DFT results

At the HSE06 hybrid DFT level, Sc4Pt4BiSb3 (space group No. 215) shows a computed band gap of 0.82 eV.

According to HSE06 hybrid DFT, PdSnSb (space group F-43m) has a computed band gap of 0.00 eV.

According to HSE06 hybrid DFT, Sc4Se3STe2 (space group No. 5) (+2% biaxial strain in (010), no Poisson relaxation) has a computed band gap of 1.69 eV.

According to AM05, YScCu (space group I4mm) has a computed band gap of 0.00 eV.

According to r2SCAN meta-GGA, Ag3TiAl4 (space group No. 123) has a computed band gap of 0.00 eV.

According to r2SCAN meta-GGA, CaN2 (space group No. 139) (lattice fixed to that of SrN2) has a computed band gap of 0.00 eV.

At the BEEF-vdW level, CdSnBr6 (space group No. 148) shows a computed band gap of 0.87 eV.

At the HSE06 hybrid DFT level, InAl2PBi2 (space group No. 156) (lattice fixed to that of InAl2PSb2) shows a computed band gap of 0.00 eV.

According to HSE06 hybrid DFT, WMoRu (space group P4/nmm) (on the lattice of NbMoRu) has a computed band gap of 0.00 eV.

At the GGA-PBEsol level, MgTiGa2 (space group No. 123) (+1.6% uniaxial deformation along [001]) shows a computed band gap of 0.00 eV.

According to GGA-PBEsol, RuRh3Al4 (space group No. 47) has a computed band gap of 0.00 eV.

According to r2SCAN meta-GGA, Sr2CuInO3S (space group No. 129) has a computed band gap of 1.19 eV. In the lab, Sr2CuInO3S (P4/nmm) shows a band gap of 2.29 eV (powder, diffuse reflectance).

At the HISS level, PtRhCu10 (space group No. 12) shows a computed band gap of 0.00 eV.

At the DD-r²SCANH+SOC level, NaK2I3 (space group No. 12) shows a computed band gap of 6.09 eV.

At the MS0 level, AuSn (space group No. 11) shows a computed band gap of 0.00 eV. In experiments on AuSn (B8_1, P63/mmc), the band gap is 0 eV (a metal, no gap).

At the TPSSh level, r-BN (under uniaxial strain of +3% in the [11-20] direction, other dimensions fixed) shows a computed band gap of 4.85 eV. As measured, unstrained BN (3-layer polytype, R3m) has an optical gap of 5.95 eV (8 K, micro-photoluminescence).

At the HSE06 hybrid DFT level, LiY2AuO2Te2 (space group No. 115) shows a computed band gap of 1.39 eV.

At the GGA-PBEsol level, PdZn3 (space group I4/mmm) shows a computed band gap of 0.00 eV.

At the r2SCAN meta-GGA level, NbB2 (space group No. 59) shows a computed band gap of 0.00 eV. Experimentally, NbB2 (AlB2 type, P6/mmm) has a band gap of 0 eV (a metal, no gap).

According to WC, TaNbCuAl3 (space group No. 160) (-1% uniaxial deformation along [1-100]) has a computed band gap of 0.00 eV.

According to HSE06 hybrid DFT, Au2ZnSiS4 (space group No. 31) (-2.4% biaxial strain parallel to (001)) (remark: doubtful: two programs disagree under PBEsol) has a computed band gap of 2.38 eV.

At the DFT-LDA level, ZrMoSi6 (space group No. 123) (lattice fixed to that of ZrMoAl6) shows a computed band gap of 0.00 eV.

According to HSEsol, MgCd3O4 (space group Pmmm) has a computed band gap of 1.29 eV.

At the M06-SX level, CdAs2 (space group No. 33) shows a computed band gap of 1.73 eV. When CdAs2 (I4122) is measured, the band gap is 1.0 eV (298 K).

At the HSE12 level, Cu2CdGeSe4 (space group No. 121) (lattice fixed to that of Cu2CdSnSe4) shows a computed band gap of 1.03 eV. When unstrained Cu2CdGeSe4 (I-42m) is measured, the band gap is 1.14 eV (powder, external quantum efficiency edge).

At the PBEsol+U+SOC level, NaFeO6Cl (space group No. 149) (remark: doubtful: the run may have ended in a false, metastable or unconverged electronic or spin state) shows a computed band gap of 0.65 eV.

At the HISS level, ramsdellite TiO2 shows a computed band gap of 4.90 eV. In experiments on TiO2 (anatase, I41/amd), the band gap is 3.2 eV.

At the HSE06 hybrid DFT level, PtCoO2 delafossite (+4.5% shear, axes [1-100] and [11-20]) shows a computed band gap of 0.00 eV. In the lab, unstrained PtCoO2 (delafossite 3R, R-3m) shows a band gap of 0 eV (metallic, no gap).

At the HSE06 hybrid DFT level, Na2Cu2SSe (space group Amm2) shows a computed band gap of 1.83 eV.

At the HISS level, TaV3Si2C2 (space group P3m1) shows a computed band gap of 0.00 eV.

According to DFT-LDA, Sn2CGe (space group No. 186) has a computed band gap of 0.00 eV.

At the optB88-vdW level, Ta2WV2C5 (space group No. 156) shows a computed band gap of 0.00 eV.